Computed values

Measurements on AgCoF5 (C2/c) find a volume of 13.41 Å³/atom (293 K, diffraction). At the r2SCAN+U level, AgCoF5 [P-1] shows a volume per atom of 13.6 Å^3/atom.